Calculated properties

1. WMo₃Te₈ (space group Imm2), (010) in-plane biaxial strain of -0.75%: rev-vdW-DF2 volume 25 A^3/atom
2. B2 RuTi (space group Pm3̄m): rSCAN calculated energy band gap 0.0 eV [measured: band gap 0 eV (B2, a metal, no gap)]
3. stannite Cu2ZnSiTe4 (space group I-42m), -3% biaxial strain in the (110) plane: HSE06 calculated minimum direct band gap 0.932 eV [measured: unstrained Cu2ZnSiTe4 (tetragonal, I-42m): band gap 1.47 eV]
4. MnMgSe₂ (space group P4̄m2), (001) in-plane biaxial strain of +1%: mTASK directionally averaged hole effective mass (harmonic mean) 0.662 m_0, largest single-site spin moment (m_max) 4.635 μB
5. VO₂ (space group Pa3̄): r2SCAN+SOC average DOS within approximately ±0.4 eV of the Fermi level 0.475 states/eV per atom, largest single-site spin moment (m_max) 1.135 μB, maximum absolute local orbital moment 0.027 μB
6. ZnMoO4 (space group Cmcm): PBEsol ΔE_f -1.8 eV/atom [measured: ZnMoO4 (P-1): formation enthalpy -1139.7 kJ/mol]
7. SnAuSb (space group F4̄3m): PBEsol frequency of the lowest Γ-point optical mode (negative values denote imaginary frequencies) 93.43 1/cm
8. CoMn₅ (space group Cmmm): PET-OMat-S (machine-learned potential) bulk modulus K 132 GPa
9. CoB₂SnO₆ (space group R3̄): PBEsol+DMFT largest screened d-shell local moment in the paramagnetic phase 2.882 μB, max. d-shell μ_inst 2.903 μB
10. C₁₀H₁₀O₂S₂ (space group C2/c): HSE06+D3 volume 11 A^3/atom [measured: volume 10.54 Å³/atom (153 K, diffraction)]
11. B3AlN3Sb (space group Pm): PET-MAD-S 1.6 (machine-learned potential) ΔE_f -0.4 eV/atom
12. Rh2CoPb (space group I4/mmm), +3% shear strain between [001] and [100]: PBEsol mean nearest-neighbour distance 2.678 Å, d_min(Pb–first shell) 2.693 Å, first-shell Pb bond distance (max.) 2.856 Å